lithium fluoride, (001)-plane biaxial strain: -0.5% by RPBE+D3 → static dielectric constant κ 12.0; vs expt.: unstrained LiF (Fm-3m): static permittivity 9 (298 K)
AlZnScO4 [R3m, no. 160], (0001)-plane biaxial strain: -2% by PW91 → strain energy 8.763 meV per atom, mean in-plane stress (negative in compression) -6.456 GPa
Bi4S3Te3, sheet, +3% uniaxial strain in its plane, at right angles to a shortest lattice vector by DFT-HSE06 (remark: doubtful) → ionization energy 5.69 eV
SnGeS4 [P-3m1, no. 164] by MACE-MPA-0 (machine-learned potential) (remark: doubtful: it includes the strain energy of another functional's geometry) → E_f -0.25 eV/atom
NbInLu4O10 [Cc, no. 9] by DFT-PBE → effective mass of electrons 0.50 mₑ
rock-salt TaC [Fm-3m], at 10 GPa by DFT-PBE (remark: without LO-TO splitting) → ω_max(Γ) 571 cm^-1
scandium arsenide [P6_3/mmc, no. 194], relaxed from the NiAs structure type by DFT-r2SCAN → V/N 21.2 Å³ per atom; vs expt.: ScAs (Fm-3m): volume 20.39 Å³/atom (diffraction)
CuSc2S4 [I4/mmm, no. 139] by DFT-PBEsol (remark: doubtful) → average DOS within approximately ±0.2 eV of the Fermi level 0.235 states/eV per atom